Calculated properties

| Formula | Symmetry | Case | Method | Remark | Result | measured |
|---|---|---|---|---|---|---|
| CsO3Cl | R3m | +1.5% biaxial strain in the (11-20) plane, other dimensions held | PBE | - | low-frequency dielectric constant 7 | - |
| Zn3HgSSe2Te | Pm | - | optB86b-vdW | - | mean atomic volume 25 A^3/atom | - |
| VFeC | P3m1, no. 156 | - | SevenNet-0 (machine-learned potential) | - | bulk modulus B 202 GPa | - |
| ZnGeN2 | P-6m2, no. 187 | - | PET-OMAD-S (machine-learned potential) | without LO-TO splitting | highest-frequency Γ mode without LO–TO splitting 520 1/cm | ZnGeN2 (Pna21): highest zone-centre phonon 785.9 cm⁻¹ (single crystal, polarized micro-Raman) |
| Heusler YAu2In | Fm-3m, no. 225 | - | r2SCAN | without LO-TO splitting | highest-frequency Γ mode without LO–TO splitting 147 1/cm | - |
| GaN | - | (0001) in-plane biaxial strain of -1.5% | GW (G₀W₀@PBE) | - | calculated min. direct gap 2.925 eV | unstrained GaN (wurtzite, P63mc): band gap 3.44 eV (300 K) |
| orthorhombic perovskite SrZrO3 | Pnma, no. 62 | - | PBEsol | doubtful | harmonic mean of the directional hole effective masses 3.266 m_e | - |
| As4Sb2STe8 | C2/m, no. 12 | - | r2SCAN | doubtful: it includes the strain energy of another functional's geometry | enthalpy of formation 0.0 eV per atom | - |
| Ti3TaSi8 | Cm | - | PET-MAD-S 1.6 (machine-learned potential) | - | enthalpy of formation -0.5 eV per atom | - |
| 2H-SiC | P63mc, no. 186 | (11-20) in-plane biaxial strain of -1% | PBEsol | - | mean atomic volume 10 A^3/atom | unstrained SiC (P63mc): volume 10.34 Å³/atom (diffraction) |
| Ge3SiO8 | C2 | - | r2SCAN | - | harmonic mean of the directional hole effective masses 2.932 m_e | - |
| La5Ni3In2 | I213, no. 199 | - | PBE | - | largest local magnetic moment (spin contribution) 0.000 Bohr magnetons | - |